- L10 NiCu (space group P4/mmm, tetragonal), -1.6% isotropic strain within the (001) plane: DFT (r2SCAN) lowest optical phonon at the zone centre (negative if imaginary) 191.7 cm⁻¹
- ordered CdS$_{0.125}$Se$_{0.125}$Te$_{0.75}$ (space group Pmm2, orthorhombic), -1% isotropic strain within the (100) plane: PET-OMAD-S (machine-learned potential) volume 32 Å³/atom
- ordered Ge$_{0.4}$Si$_{0.6}$ (space group R3m, rhombohedral): B3LYP computed smallest direct gap 2.081 eV
- TiO$_2$-II, +3% equibiaxial strain in (010), other strain components zero: mBJ hole mass (harmonic mean over directions) 1.998 m_e [experiment: unstrained TiO2 (anatase, I41/amd): hole mass = 0.8 m_e]
- Hf4Ti2SiGeO16 (space group P-4m2): PET-OMat-S (machine-learned potential) volume 12 Å³/atom
- WAsBr, 2D form, under an in-plane biaxial strain of +1%: PET-OMAD-S (machine-learned potential) (remark: without LO-TO splitting) highest zone-center phonon 254 cm-1
- HfNb2V3N6 (space group P3m1), +2% uniaxial strain along [11-20], other dimensions held: DFT-PBEsol density of states within about 0.4 eV of the Fermi level 0.417 states/eV per atom
- LaScTa2O8 (space group No. 8), +1.5% [001] uniaxial strain, lateral dimensions fixed: SevenNet-0 (machine-learned potential) energy relative to the unstrained cell 1.468 meV/atom, uniaxial stress, positive in tension 2.238 GPa
- grattarolaite (Fe$_3$PO$_7$) (space group R3m, rhombohedral), -2.25% equibiaxial strain in (0001), other strain components zero: DFT-PBEsol (remark: not the ground state; without LO-TO splitting) highest zone-center phonon 1049 cm-1
- BeCdO$_2$ (space group P3m1, trigonal): DFT-PBE density 5.560 g/cm³, mean distance to the nearest neighbour 1.835 Å, lattice constant a 3.105 Å, lattice constant c 16.46 Å, mean distance from the Cd site to its 4 nearest neighbours 2.168 Å
- ordered W$_{0.875}$Mo$_{0.125}$ (space group P$\bar{4}$m2, tetragonal): DFT-PBE density of states within about 0.2 eV of the Fermi level 0.388 states/eV per atom
- rock-salt TaC (space group Fm$\bar{3}$m, cubic): rev-vdW-DF2 density of states within about 0.2 eV of the Fermi level 0.321 states/eV per atom, mean Fermi velocity 9.450 10⁵ m/s
- cubic Sr$_2$NiWO$_6$ (space group Fm$\bar{3}$m, cubic), under 2 GPa pressure: DFT (r2SCAN) largest spin moment on one atom 1.689 μB [experiment: Sr2NiWO6 (tetragonal B-site ordered double perovskite, I4/m) at ambient pressure: ordered moment = 1.9 μB (for Ni, 1.5 K, neutron powder diffraction)]
- ScAlP2 (space group P3m1), at 4 GPa: DFT-PBE lattice constant a 3.957 Å, lattice constant c 6.579 Å, density 2.493 g/cm³, mean distance to the nearest neighbour 2.390 Å, shortest distance from Sc to its first shell of neighbours 2.475 Å, longest distance from Sc to its first shell of neighbours 2.567 Å
- ordered InSe$_{0.75}$S$_{0.25}$ (space group R3m, rhombohedral): r²SCAN+D3(BJ) electron effective mass 0.10 m_e
- Zr3Mg (space group Pm-3n): DFT (LDA) (remark: without LO-TO splitting) highest zone-center phonon 269 cm-1